Computed values

crystal	symmetry	system	method	remark	result	lab value
KMgBi	P4/nmm	-	r2SCAN+rVV10	-	bulk modulus 24 GPa	-
CsYMgTe2Se	Cmcm	-	r²SCAN	-	calculated gap's slope with the logarithm of the volume 2.19 eV; gap's slope with pressure -109.4 meV per GPa; calculated least direct gap's slope with the logarithm of the volume 1.44 eV	-
hexabromodisilane	C2/m	-	HSE	-	calculated least direct gap 5.17 eV	-
FeSeCl8	Cm	-	r2SCAN+rVV10	-	largest atomic moment 3.20 μB; magnetisation 0.00 T; lead of parallel spins over the best other order -2 meV per magnetic atom	-
HZO	P21/m	-	r²SCAN	-	density 9.23 g/cm³; energy above competing phases 102 meV/atom; cohesive energy 7.57 eV/atom	-
Cs2Ba(O2)2	I-42d	-	r²SCAN	-	volume 23.1 Å³ per atom	-
diarsenic trioxide	P21	-	PET-MAD, harmonic (on a structure that the potential relaxed and DFT didn't)	-	lowest optical phonon at Γ (negative if imaginary) by a learned potential 14 cm⁻¹; highest phonon at Γ without the LO shift by a learned potential 797 cm⁻¹; lowest phonon among the waves that double the cell (negative if imaginary) by a learned potential 5 cm⁻¹; top of the phonon spectrum by a learned potential 821 cm⁻¹	As2O3 (P21/c): highest zone-centre phonon 814 cm⁻¹ (Raman)
Li2Cu3MgO6	P-1	-	r²SCAN	-	largest atomic moment 0.57 μB; magnetisation 0.00 T; lead of parallel spins over the best other order -8 meV per magnetic atom	-
infinite-layer SrFeO2	P4/mmm	-	r2SCAN+U+rVV10	-	density 5.32 g/cm³; energy above competing phases 23 meV/atom	-
LiCaP	Pnma	-	diffusion Monte Carlo on cohesion (with LDA's fixed nodes)	-	cohesive energy by diffusion Monte Carlo 3.43 eV per atom	-
MgFeO2	C2/m	-	r2SCAN+U	-	volume 9.8 Å³ per atom	-
cesium stannate	Cmc21	-	r2SCAN+rVV10	-	density 4.82 g/cm³; cohesive energy 3.99 eV/atom	-
VFeP	Pnma	-	r²SCAN	-	volume 11.3 Å³ per atom	-
Cs2CoI4	Pnma	-	r²SCAN	-	density 4.19 g/cm³; energy above competing phases -17 meV/atom; cohesive energy 2.78 eV/atom	-
Mn2Ni6H	Fm-3m	transition: Curie	r2SCAN linear response, mean field	-	mean-field Curie temperature by linear response 1643 K	-
α-quartz silicon dioxide	P3121	-	GGA-PBE	-	formation energy -2.77 eV per atom	formation enthalpy -910 kJ/mol, or -3.14 eV/atom (α quartz, 298 K)
Ca2NpN2	P63/mmc	-	r²SCAN	the magnetic order is undecided	magnetic moment 0.72 μB per atom	-
NaAgS2	Cmc21	-	a learned potential, on a structure that the potential relaxed and DFT didn't	-	volume by a learned potential, on a structure that it relaxed and DFT didn't 20.94 Å³ per atom; formation energy by a learned potential, on a structure that it relaxed and DFT didn't -0.490 eV per atom; energy above rivals by a learned potential, on a structure that it relaxed and DFT didn't 81 meV per atom	-
Ag2MnTeO6	P-31c	-	GGA-PBE	-	volume 13.2 Å³ per atom	-
CsPt2P	P4/nmm	-	r²SCAN	-	bulk modulus 52 GPa	-
Cs2PtP6	P-31m	-	r²SCAN	-	density 4.12 g/cm³; energy above competing phases 188 meV/atom; cohesive energy 3.50 eV/atom	-
Cs2TlMoF6	Fm-3m	-	GGA-PBE	-	density 5.17 g/cm³; energy above competing phases 18 meV/atom; cohesive energy 4.09 eV/atom	density 5.32 g/cm³ (elpasolite, powder)
LaCu3S3	Cmcm	-	GGA-PBE	-	density 5.56 g/cm³; energy above competing phases 35 meV/atom; cohesive energy 4.30 eV/atom	-
NaPtCrO4	P21/m	-	r2SCAN+U	-	largest atomic moment 2.44 μB; magnetisation 0.00 T; lead of parallel spins over the best other order -4 meV per magnetic atom	-